Computed values

crystal & space group & system & method & remark & result & measured \\
\hline
UFe4Al8 intermetallic & No. 139 & - & LDA & - & density of states within about 0.4 eV of the Fermi energy 1.037 states/eV per atom; electron spin polarization in an energy window around EF 20.18 %; largest atomic spin magnetic moment 1.113 μB & ordered moment = 1.08 μB (for Fe, the antiferromagnetic component of a canted Fe moment, at 4.2 K, by neutron diffraction, on a single crystal) \\
Ta2Fe3Co intermetallic & No. 194 & - & PBEsol & - & density of states within about 0.4 eV of the Fermi energy 1.254 states/eV per atom; electron spin polarization in an energy window around EF 5.05 %; largest atomic spin magnetic moment 0.995 μB & - \\
Sn4Zn4Te3Se5 & No. 35 & Cmm2 ordering, 58% unlike pairs & vdW-DF & - & density of states within about 0.4 eV of the Fermi energy 0.106 states/eV per atom & - \\
Au2ZnGa3 intermetallic & No. 224 & - & optPBE-vdW & doubtful & density of states within about 0.4 eV of the Fermi energy 0.364 states/eV per atom & - \\
Hf2ZrScNb4 intermetallic & No. 35 & Cmm2 ordering, 0% unlike pairs & HSE06 & - & density of states within about 0.4 eV of the Fermi energy 1.131 states/eV per atom & - \\
Pd8Zn2Bi & C2/m & - & PBEsol & - & density of states within about 0.4 eV of the Fermi energy 0.510 states/eV per atom & - \\
iron silicide (FeSi5) & No. 140 & -1% biaxial strain parallel to (001) & AM05 & - & density of states within about 0.4 eV of the Fermi energy 0.483 states/eV per atom & - \\
lutetium copper sulfide (LuCu6S8) & No. 225 & - & optB86b-vdW & - & density of states within about 0.4 eV of the Fermi energy 0.355 states/eV per atom & - \\
SrIn6Zn4 & P-6m2 & - & LDA & doubtful & density of states within about 0.4 eV of the Fermi energy 0.415 states/eV per atom & - \\
Ru2Cu7Al3 & I-4m2 & +3% biaxial strain in the (001) plane, other dimensions held & r2SCAN & - & density of states within about 0.4 eV of the Fermi energy 0.386 states/eV per atom; electron spin polarization in an energy window around EF -12.81 %; largest atomic spin magnetic moment 0.851 μB; strain-induced change in total energy 21.75 meV per atom; mean in-plane stress σ∥ (positive = tensile) 8.436 GPa & - \\
Ag2NiGeSe4 & No. 82 & ferromagnetically ordered & r2SCAN & - & density of states within about 0.4 eV of the Fermi energy 0.458 states/eV per atom; electron spin polarization in an energy window around EF -46.42 %; largest atomic spin magnetic moment 1.023 μB & - \\
YPt5 intermetallic & No. 8 & in the unit cell of PuPt5 & MGGAC & - & density of states within about 0.4 eV of the Fermi energy 0.726 states/eV per atom & - \\
Sc3TeS2 & No. 164 & -2.25% biaxial strain parallel to (0001) & TM & - & density of states within about 0.4 eV of the Fermi energy 0.551 states/eV per atom & - \\
beryllium copper lead selenide (BeCu2PbSe4) & No. 40 & under +3% shear between [010] and [001] & HSE06 & - & density of states within about 0.4 eV of the Fermi energy 0.196 states/eV per atom & - \\
Pd5Ag2Cu2Sn3 intermetallic & No. 44 & -1.2% [001] uniaxial strain & r2SCAN & - & density of states within about 0.4 eV of the Fermi energy 0.366 states/eV per atom; strain-induced change in total energy 0.295 meV per atom; axial stress under uniaxial loading (tensile positive) -0.432 GPa & - \\
C12H16Cl2AuN4O2 & No. 2 & +1.6% biaxial strain parallel to (001) & HSE06+D3(BJ) & doubtful: the average over energy may be far from the value at the Fermi level itself, and can even change the other way & density of states within about 0.4 eV of the Fermi energy 0.067 states/eV per atom & - \\
Ta6AlGa & P-4m2 & - & r2SCAN & - & density of states within about 0.4 eV of the Fermi energy 1.087 states/eV per atom & - \\
ordered Co3Al2.5Ga1.5 & No. 6 & Pm ordering, 42% unlike pairs & HSE06 & - & density of states within about 0.4 eV of the Fermi energy 0.457 states/eV per atom & - \\
BaSrIrO4 & I4mm & - & r2SCAN & doubtful: the cells may be in different spin or electronic states, so their differences needn't come from the stated change & density of states within about 0.4 eV of the Fermi energy 0.348 states/eV per atom & - \\
Ga6Al2N5Sb3 & No. 160 & - & PBEsol & - & density of states within about 0.4 eV of the Fermi energy 0.165 states/eV per atom & - \\
Nb2CoIrNi8 intermetallic & No. 115 & -0.8% [100] uniaxial strain & r2SCAN & - & density of states within about 0.4 eV of the Fermi energy 0.741 states/eV per atom; electron spin polarization in an energy window around EF -22.71 %; largest atomic spin magnetic moment 1.820 μB & - \\
tantalum oxide (Ta3O8) & No. 51 & +0.75% [010] uniaxial strain & PBEsol & - & density of states within about 0.4 eV of the Fermi energy 0.430 states/eV per atom; strain-induced change in total energy 1.433 meV per atom; axial stress under uniaxial loading (tensile positive) 4.415 GPa & - \\
G-phase MnAl12 & - & at p = 5 GPa & HSE06 & - & density of states within about 0.4 eV of the Fermi energy 0.182 states/eV per atom & - \\
Hf7W6O30 & P3 & - & HSE06 & - & density of states within about 0.4 eV of the Fermi energy 0.146 states/eV per atom & - \\